With revPBE, we obtain for Sn substituting for Ta in TaNbC2 (P3m1) (1 in 9) a density of states within about 0.4 eV of the Fermi level of 0.605 states/eV per atom. Calculations on TaSbO4F2 (I-42m, No. 121) with SevenNet-0 (machine-learned potential) yield a formation energy of -2.18 eV per atom. Calculations on CoPtGeSi(1 0 0) (P2_1, No. 4) (8.9 Å thick film) with GGA-PBE yield a calculated band gap of 0.00 eV. Calculations on SnBiSbTe4 (R3m, No. 160) with rev-vdW-DF2 yield a calculated band gap of 0.23 eV. Calculations on Cd substituting for Ga in a sheet of gallium(II) sulfide (1/18 substitution) with GGA-PBEsol yield a net spin moment of the cell of 1 μB and a largest spin moment on one atom of 0.104 μB. Calculations on SnGeSi2O8 (Pm) with GGA-PBEsol yield a mean distance from Sn to its 6 nearest neighbours of 2.025 Å and a mean distance from Ge to its 6 nearest neighbours of 1.893 Å. With HSE06@PBE, we obtain for a 2D form of 4H-lead iodide (3-layer slab) a calculated smallest direct gap of 2.977 eV. When PbI2 (P63mc) is measured, the optical gap is 2.58 eV (nanostructure, 3 layers, 3 nm, 4 K, exciton photoluminescence peak wavelength). With GGA-PBEsol, we obtain for the Mn-Fe-Ni compound MnFe2Ni9 (P-3m1, No. 164) a lattice constant a of 4.943 Å, a lattice constant c of 6.056 Å, a density of 9.006 g/cm³, a mean distance to the nearest neighbour of 2.461 Å and a shortest distance between two atoms of 2.458 Å. With GGA-PBEsol, we obtain for P substituting for C (next to 3 Mo and 3 Ti) in titanium molybdenum aluminum carbide TiMo3Al2C2 (P3m1, No. 156) (1/8 substitution) a lattice constant a of 3.048 Å, a lattice constant c of 13.39 Å, a mean distance from the doped site to its 6 nearest neighbours of 2.259 Å and a change in volume per atom of 2.781 %. Calculations on the zirconium oxide Zr3O (P6_322, No. 182) with GGA-PBEsol yield a density of states within about 0.4 eV of the Fermi level of 0.691 states/eV per atom. Calculations on the neutral H interstitial in magnesium zinc oxide Mg2ZnO3 (P-3m1, No. 164) (+3% biaxial strain in the (0001) plane (cubic {111}), 24-atom supercell, referenced to the pure elements) with PET-OMat-S+D3(BJ) (machine-learned potential) yield a formation energy of 2.68 eV. Calculations on the (0001) surface of dhcp Co (P63/mmc) (6.1 Å film) with GGA-PBE yield a density of states within about 0.2 eV of the Fermi level of 1.199 states/eV per atom, a spin polarisation near the Fermi level of -74.65 % and a largest spin moment on one atom of 1.740 μB. Calculations on the Ru-Pt-Rh-Ni compound RuPtRh2Ni2 (C2/m, No. 12) with SevenNet-0 (machine-learned potential) yield a volume of 13.3 Å³ per atom. Calculations on CrB-type nickel monoboride(0 0 1) (8.9 Å thick film) with GGA-PBE (remark: doubtful: it includes the strain energy of another functional's geometry) yield a surface energy of 2.44 J/m². Calculations on GaAl2P2N(1 0 0) (Imm2, No. 44) (7.2 Å thick film) with PET-OMAD-S (machine-learned potential) yield a surface energy of 0.97 J/m². With GGA-PBEsol, we obtain for Ti2TaW3 (P3m1) a calculated band gap of 0.00 eV.